Simulation summary

formula  space group  case  method  remark  highest phonon wavenumber at q = 0 (without LO–TO splitting) [1/cm]  experiment
In₃ScO₆  P3̄m1, no. 164  -  SevenNet-0+D3(BJ) (machine-learned potential)  without LO-TO splitting  602  -
defect chalcopyrite Ga₂CdS₄  I4̄, no. 82  -  PBE  without LO-TO splitting  341  highest zone-centre phonon 363 cm⁻¹ (single crystal, room-temperature Raman)
LaSO  Cmce  -  MACE-MPA-0 (machine-learned potential)  without LO-TO splitting  468  highest zone-centre phonon 498 cm⁻¹ (powder, Raman)
Al₂GaPAs₂  P3m1, no. 156  +0.75% uniaxial strain parallel to [0001]  PBE  without LO-TO splitting  396  -
WCuPb₂O₆  I4/m, no. 87  -  PET-OMat-S (machine-learned potential)  without LO-TO splitting  797  -
Al₂FeRu  P4/mmm, no. 123  -  SevenNet-0 (machine-learned potential)  without LO-TO splitting  328  -
ZrPtSi  F-43m  on the lattice of TiPtSi  PBEsol  without LO-TO splitting  330  -
orthorhombic tridymite (SiO2)  C2221  -0.8% uniaxial strain along [100]  non-SCC DFTB (tight binding)  without LO-TO splitting  1241  unstrained SiO2 (P42/mnm): highest zone-centre phonon 966.2 cm⁻¹ (Raman)
Ge₇Sn₅  R3, no. 146  -  PET-OMat-S (machine-learned potential)  without LO-TO splitting  242  -
LaK₃Br₆  Fm3̄m, no. 225  -  SevenNet-0 (machine-learned potential)  without LO-TO splitting  166  -
TaAs  I4₁md, no. 109  under biaxial strain of +1.6% in the (001) plane  r2SCAN  without LO-TO splitting  256  unstrained TaAs (non-centrosymmetric body-centred tetragonal, I41md): highest zone-centre phonon 260.9 cm⁻¹ (single crystal, 300 K, polarized Raman scattering)
α-Li₃N  -  -  SevenNet-0 (machine-learned potential)  without LO-TO splitting  789  -
TiSi  Cmmm, no. 65  sheared by +1.12% between the [010] and [001] axes  PBEsol  without LO-TO splitting  364  -
akimotoite (MgSiO3)  R-3  +3% biaxial strain in the (0001) plane  r2SCAN  without LO-TO splitting  764  unstrained MgSiO3 (R-3): highest zone-centre phonon 802 cm⁻¹ (powder, 293 K, Raman spectroscopy)
CuY  Pm3̄m, no. 221  -  WC  without LO-TO splitting  146  -
InSc₄YN₆  Cm, no. 8  -  PET-OMAD-S (machine-learned potential)  without LO-TO splitting  637  -
zinc-blende AlAs  F-43m  +0.5% biaxial strain in the (001) plane  CHGNet 0.3.0 (machine-learned potential)  without LO-TO splitting  179  unstrained AlAs (zinc blende, F-43m): highest zone-centre phonon 363 cm⁻¹ (Raman)
Bi₂Mg₄O₉  P3̄c1, no. 165  -  PBE  without LO-TO splitting  596  -
MgGeN₂  P3m1, no. 156  under biaxial strain of +1% in the (0001) plane  RPBE  without LO-TO splitting  756  -
Hf₂TaC₃  P3̄m1, no. 164  -  PBEsol  without LO-TO splitting  662  -
cubic WO₃  -  -  PET-OMAD-S (machine-learned potential)  without LO-TO splitting  582  -
wurtzite InP  P63mc  -  PET-OMat-S (machine-learned potential)  without LO-TO splitting  313  InP (zinc blende, F-43m): highest zone-centre phonon 305 cm⁻¹ (single crystal, 300 K, Raman scattering)
SnGeO4  Cmmm  -  r2SCAN  without LO-TO splitting  808  -
NbSiC₂  P3m1, no. 156  -  PET-OMat-S (machine-learned potential)  without LO-TO splitting  763  -